[SOGGA] Nb2Co3Zn2 in R-3m: electronic DOS in a window of about ±0.2 eV centered on the Fermi energy = 0.507 states/eV per atom, spin polarisation of the electronic states near the Fermi level = 15.84 %, maximum spin magnetic moment on a single atom = 0.905 μB
[DFT (PBEsol)] ErPb15S16 in Im-3m: calculated E_gap (HOMO-LUMO) = 0.000 eV, calculated largest energy gap near the Fermi level = 0.241 eV
[HSE06 hybrid DFT] rhombohedral Mn3Co3Si2 (11-20) surface in R3m, no. 160, 3.9 Å film: net magnetization = 2.22 μB per atom
[DFT (PBEsol)] tetragonal FeZn2 in I4/mmm, no. 139: net magnetization = 0.77 μB per atom
[r2SCAN meta-GGA] trirutile-type MgBi2O6, arsenic atom occupying a bismuth lattice site, 1 in 8: a = 4.799 Å, lattice parameter c = 9.614 Å, doped-site bond distance d_avg, averaged over the 6 nearest neighbours = 1.884 Å, ΔV_atom/V_atom = -3.257 %
[DFT (PBEsol)] Ti3Pt2Zn in Pmma, Mn substituting for Ti (next to 6 Pt, 4 Ti and 2 Zn), 1 in 12: electronic DOS in a window of about ±0.4 eV centered on the Fermi energy = 0.902 states/eV per atom, spin polarisation of the electronic states near the Fermi level = -0.20 %, net μ_spin per cell = 0.608 μB, maximum spin magnetic moment on a single atom = 2.407 μB
[r2SCAN+SOC] tetragonal CaAu2Si2 (100) surface in I4/mmm, no. 139, 6.5 Å film (remark: doubtful): electronic DOS in a window of about ±0.2 eV centered on the Fermi energy = 0.319 states/eV per atom
[r2SCAN meta-GGA] orthorhombic SrAu2SnS4 (100) surface in I222, no. 23, 6.5 Å film: ionisation energy = 6.04 eV
[HSEsol] Ge2Si3 in C2/c, (110) surface, 9.3 Å film, hydrogen-capped: ionisation energy = 5.11 eV
[DFT-LDA] cubic Sc2Ir in Fd-3m, no. 227, tungsten atom occupying a scandium lattice site (6-fold site), 1 in 16 (remark: doubtful: it includes the strain energy of another functional's geometry): substitution energy = 1.22 eV
[r2SCAN meta-GGA] monoclinic KLiMgO2 in C2/m, no. 12: a = 10.81 Å, b-axis lattice constant = 3.348 Å, lattice parameter c = 8.258 Å
[HSE06 hybrid DFT] hexagonal BaPd2Al9 in P6/mmm, no. 191, nickel atom occupying a palladium lattice site, 1 in 4 (remark: doubtful: it includes the strain energy of another functional's geometry): substitution energy = 0.27 eV
[r2SCAN meta-GGA] tetragonal KRbCl4F2 in P4/mmm, no. 123 (remark: doubtful): reciprocal of the direction-averaged inverse hole effective mass = 2.278 m_e
[HISS] SrZn2F6 in P-31m, (11-20) surface, 10.6 Å film: calculated bandgap energy = 7.67 eV
[GW (G0W0@r2SCAN)] Pb6Cd2SeTe7 in Pm, neutral Pb-on-Cd antisite (next to 6 Te), 32-atom cell: calculated largest energy gap near the Fermi level = 1.032 eV, calculated E_gap (HOMO-LUMO) = 1.032 eV
[HSE06 hybrid DFT] monoclinic TaMo3Ge4Si4 in Pm, no. 6, gallium atom occupying a silicon lattice site (next to 3 Ge, 3 Mo, 2 Si and 2 Ta), 1 in 8: substitution energy = 0.92 eV
[HSE06+D3(BJ)] triclinic BaRh2F12 in P-1, no. 2, neutral fluorine-site vacancy (site 1 of 6), 30-atom cell: calculated E_gap (HOMO-LUMO) = 1.335 eV, net μ_spin per cell = 7 μB, maximum spin magnetic moment on a single atom = 1.152 μB
[r2SCAN+rVV10] tetragonal HfTiNiSi2 (100) surface in I-4m2, no. 119, 3.8 Å film: surface energy per unit area = 1.85 J/m^2
[r2SCAN meta-GGA] tetragonal HfNi2Si2 in I4/mmm, no. 139, antimony atom occupying a nickel lattice site, 1 in 10: a = 3.744 Å, lattice parameter c = 9.881 Å, doped-site bond distance d_avg, averaged over the 4 nearest neighbours = 2.546 Å, ΔV_atom/V_atom = 3.828 %
[DFT (PBEsol)] trigonal SnGe3 in P3m1, no. 156, neutral tin-on-germanium antisite defect (site 2 of 6), 32-atom cell: electronic DOS in a window of about ±0.4 eV centered on the Fermi energy = 0.174 states/eV per atom
[HISS] monoclinic Pt5Cu7 in C2/m, no. 12, neutral copper-on-platinum antisite defect (site 3 of 3), 36-atom cell: electronic DOS in a window of about ±0.4 eV centered on the Fermi energy = 0.291 states/eV per atom
[HSE06 hybrid DFT] Ga2Al3N5 in I-4m2, neutral N-on-Ga antisite, 50-atom cell: calculated largest energy gap near the Fermi level = 1.302 eV, calculated E_gap (HOMO-LUMO) = 1.302 eV; vs experiment: Ga2Al3N5 (alloy, P63mc): band gap 5.0 eV (film, 10 K, band-edge photoluminescence peak)
[DFT-LDA] Y2Cu2O5 in C2/m, (100) surface, 22.9 Å film: electronic DOS in a window of about ±0.2 eV centered on the Fermi energy = 0.305 states/eV per atom
[MS-B86bl] Fe4Co3, (001)-oriented slab, about 10 Å thick ({100} on the underlying cubic axes), with Cr for the outermost Fe: electronic DOS in a window of about ±0.2 eV centered on the Fermi energy = 0.684 states/eV per atom, spin polarisation of the electronic states near the Fermi level = 65.06 %, maximum spin magnetic moment on a single atom = 2.987 μB
[HISS] hexagonal ScZn2 in P-62m, no. 189, neutral zinc-site vacancy (next to 3 Sc and 6 Zn), 27-atom cell: electronic DOS in a window of about ±0.4 eV centered on the Fermi energy = 0.404 states/eV per atom
[r2SCAN meta-GGA] Ba2Mn2As2O in C2/m, F substituting for O, 1 in 4: a = 12.12 Å, b-axis lattice constant = 4.207 Å, lattice parameter c = 7.532 Å, doped-site bond distance d_avg, averaged over the 2 nearest neighbours = 2.307 Å, ΔV_atom/V_atom = 0.619 %
[r2SCAN meta-GGA] cubic MnCo2Sn in Fm-3m, no. 225, germanium atom occupying a cobalt lattice site, 12.5% Ge: electronic DOS in a window of about ±0.4 eV centered on the Fermi energy = 0.349 states/eV per atom, spin polarisation of the electronic states near the Fermi level = 6.65 %, net μ_spin per cell = 22.69 μB, maximum spin magnetic moment on a single atom = 3.658 μB
[optPBE-vdW] orthorhombic Cu2SnSSe2 (110) surface in Cmc21, no. 36, 17.6 Å film: calculated bandgap energy = 0.19 eV
[DFT (PBEsol)] SrMg4La5 in P4/mmm: electronic DOS in a window of about ±0.4 eV centered on the Fermi energy = 1.155 states/eV per atom
[HSE06 hybrid DFT] half-Heusler ZrNiBi (110) surface, 6.6 Å film: electronic DOS in a window of about ±0.2 eV centered on the Fermi energy = 0.569 states/eV per atom
[DFT (PBEsol)] trigonal Sc6IrSb2 in P31m, no. 157, neutral scandium-site vacancy (12-fold site), 27-atom cell: electronic DOS in a window of about ±0.4 eV centered on the Fermi energy = 0.979 states/eV per atom
[DFT (PBEsol)] MnBi2FeO6 in R-3: E_form = -1.40 eV atom⁻¹